BaZrAs2 in P63/mmc, hexagonal, +1% biaxial strain parallel to (10-10) by PET-MAD-S 1.6 (machine-learned potential) → V/N 27 Å³/atom
MgTiIrAl in F-43m by HSE → V/N 15 Å³/atom
Co6Al5Ga3 in Pm, monoclinic, Pm site ordering, fraction of unlike pairs = 75% by GGA-PBEsol → V/N 13 Å³/atom
Fe2Mo in P63/mmc, hexagonal, +0.75% biaxial strain parallel to (11-20) by MACE-MPA-0 (machine-learned potential) → V/N 12 Å³/atom
AsI2 in P-1, triclinic by r2SCAN+D3(BJ) → V/N 39 Å³/atom
HfSn2S2Se4 in Cm, monoclinic by rev-vdW-DF2 → V/N 25 Å³/atom
Nb3Co2NiSi3 in P3m1, trigonal, -1% [0001] uniaxial strain by SevenNet-l3i5 (machine-learned potential) → V/N 15 Å³/atom
TaCu in Cmcm, orthorhombic by MACE-MPA-0 (machine-learned potential) (remark: doubtful: it relaxed to a cell whose proportions differ from the given one's by over 8%) → V/N 15 Å³/atom
ZrCo2Ge3 in I4/mmm, tetragonal, -3% biaxial strain parallel to (001) by GGA-PBEsol → V/N 14 Å³/atom
Cu2InAlO4 in P2/m, monoclinic by PBEsol+D3(BJ) → V/N 12 Å³/atom
In3AuAl3Ge2 in P-62m, hexagonal, +1.2% biaxial strain parallel to (10-10) by HSE → V/N 20 Å³/atom
C21H12OS2 in P2/c, monoclinic by BEEF-vdW → V/N 12 Å³/atom [measured: volume = 10.89 Å³/atom (293 K, diffraction)]